First-principles data

* Sn2SSeTe2 (P3m1), (0001) biaxial strain, ε = -1%: r²SCAN-L density of states within about 0.2 eV of the Fermi energy 0.213 states/eV per atom
* cadmium zinc selenide Cd3ZnSe4 (R3m): HSE12s calculated smallest direct gap 1.665 eV
* Au2HgSiSSe3 (Cm): r2SCAN V/N 25.4 A^3/atom
* tin zirconium chloride SnZrCl6 (R-3): PBEsol electron effective mass m* 0.63 m0
* BSiPN4 (R3), (10-10) biaxial strain, ε = +3%: r²SCAN+D4 (remark: without LO-TO splitting) highest-frequency Γ mode without LO–TO splitting 1287 cm^-1
* Fe2GaV (Fm-3m): r2SCAN (remark: without LO-TO splitting) highest-frequency Γ mode without LO–TO splitting 316 cm^-1
* calcium titanium copper germanide CaTiCu2Ge (I-4m2): PBEsol lowest zone-center optical phonon frequency (negative if imaginary) 130.2 cm^-1, phonon contribution to the basal-plane electrical resistivity at room temperature 40.06 uOhm cm, phonon contribution to the c-axis resistivity at room temperature 192.8 uOhm cm, electron-phonon coupling constant λ 0.276, electronic mean free path at room temperature 4.675 nm
* lanthanum nickel aluminum silicide La2Ni2AlSi (P4mm): HSE06 bulk modulus B 55 GPa
* Ti3RhNi2 (P4/mmm): HSE12s calculated VBM–CBM gap 0.00 eV
* lonsdaleite silicon, +4.5% shear deformation between [1-100] and [0001]: r²SCANh calculated smallest direct gap 1.750 eV, strain-induced change in total energy 6.984 meV/atom, τ 2.474 GPa [expt.: unstrained Si (Fd-3m): smallest direct gap = 3.4 eV (298 K, at Γ)]
* cadmium sulfide (R3m): LDA calculated VBM–CBM gap 0.90 eV [expt.: CdS (wurtzite, P63mc): band gap = 2.58 eV (exciton reflectance)]
* magnesium cadmium zinc sulfide MgCdZn2S4 (I-42m), uniaxially strained by +1.5% along [110]: DD-PBE0 calculated VBM–CBM gap 3.48 eV
* CaSnO2S (P4mm): SevenNet-l3i5 (machine-learned potential) (remark: without LO-TO splitting) highest-frequency Γ mode without LO–TO splitting 518 cm^-1
* germanium ditelluride (Fdd2), (001) biaxial strain, ε = -1.5%: PET-OMat-S+D3(BJ) (machine-learned potential) V/N 34.3 A^3/atom
* hafnium zirconium ruthenium nitride HfZr2RuN4 (I4/mmm): r2SCAN density of states within about 0.2 eV of the Fermi energy 0.382 states/eV per atom
* intermetallic Ta2Ni (I4/mmm): AM05 density of states within about 0.2 eV of the Fermi energy 0.929 states/eV per atom, avg. Fermi velocity vF 3.901 10⁵ m/s